Crystal  Space group  lab value  Theory  Volume [Å³/atom]
TaAl  P-6m2  -  HSE12s+SOC  17.0
In2B3P5  Imm2  -  r2SCAN  16.1
TiIrCuGa  F-43m  -  PBEsol  13.8
ZrTiSe4  C2/m  ZrTiSe4 (P2/m): volume 23.13 Å³/atom (diffraction)  rVV10  24.3